| Formula | Space group | System | Functional | Remark | Result | measured |
|---|---|---|---|---|---|---|
| Ti₃Nb₄N₇ | No. 166 | at 3 GPa | GGA-PBEsol | - | cell volume per atom 9.9 Å³ per atom | - |
| Zn₂CdSe₃ | No. 36 | - | r²SCAN | - | wavenumber of the lowest-lying optical phonon at the Brillouin zone centre (negative if imaginary) 44.99 cm-1 | - |
| RhCo | C2/m | - | GGA-PBEsol | - | closest interatomic contact involving rhodium 2.518 Å | - |
| BaSrCa₂Se₈ | No. 89 | - | PBEsol+D3 | doubtful: it includes the strain energy of another functional's geometry | formation enthalpy -1.42 eV atom⁻¹ | - |
| SrCaAu₂Sn₂ | No. 164 | - | HSE | - | calculated bandgap energy 0.00 eV | - |
| ZrRu₅Si₄ | No. 123 | - | r2SCAN+SOC | - | electronic density of states near the Fermi level (within about 0.2 eV) 0.363 states/eV per atom | - |
| GaAlBi₂ | No. 25 | +1.5% equibiaxial strain in (001) | GGA-PBEsol | - | mean biaxial stress (tension positive) 0.885 GPa | - |
| Li₂TiCl₆ | No. 162 | - | r2SCAN-L | doubtful: it includes the strain energy of another functional's geometry | formation enthalpy -1.87 eV atom⁻¹ | - |
| LaYAl₂O₆ | No. 44 | uniaxially strained by -0.8% along [100] | GGA-PBEsol | - | harmonic mean of the directional hole effective masses 0.996 mₑ; strain energy per atom 0.767 meV atom⁻¹; uniaxial stress (+ tensile, − compressive) -2.710 GPa | - |
| SrO₂ | No. 205 | - | MACE-MPA-0 (machine-learned potential) | - | formation enthalpy -2.02 eV atom⁻¹ | SrO2 (tetragonal, I4/mmm): formation enthalpy = -633.5 kJ/mol (298 K) |
| C6H18BGaO | P21/c | at 1 GPa | PET-OMAD-S+D3(BJ) (machine-learned potential) | - | cell volume per atom 7.4 Å³ per atom | C6H18BGaO (P21/c) at ambient pressure: volume = 9.26 Å³/atom (190 K, diffraction) |
| MgGeSbAs | No. 5 | C2-type order, 67% pairs of dissimilar atoms | OFR2 | - | calculated bandgap energy 0.48 eV | - |
| HfZr₂TiN₄ | No. 25 | - | r²SCAN | - | electronic density of states near the Fermi level (within about 0.4 eV) 0.354 states/eV per atom; E − E(Pmmm ordering) -9.833 meV atom⁻¹ | - |
| Lu₂MnIr₄As₃ | No. 115 | - | SevenNet-l3i5 (machine-learned potential) | not the ground state; doubtful: it relaxed to a cell whose proportions differ from the given one's by over 8%; without LO-TO splitting | highest optical phonon frequency at Γ 305 cm-1 | - |
| MgLa3Ce3Sn | P-4m2 | +3% biaxial strain in the (110) plane | GGA-PBEsol | - | cell parameter a 4.903 Å; unit-cell edge length c 9.874 Å; density 6.864 g cm⁻³; average nearest-neighbor distance 3.389 Å; minimum distance from Ce to its nearest neighbors 3.389 Å; longest Ce bond length in the first coordination shell 3.543 Å | - |
| VCo₂ | No. 71 | - | PBEsol+DMFT | - | highest long-lived on-site d-electron moment in the paramagnetic (PM) phase 0.350 Bohr magnetons; largest instantaneous d-electron local moment 1.858 Bohr magnetons; quasiparticle mass renormalization 1.568 | - |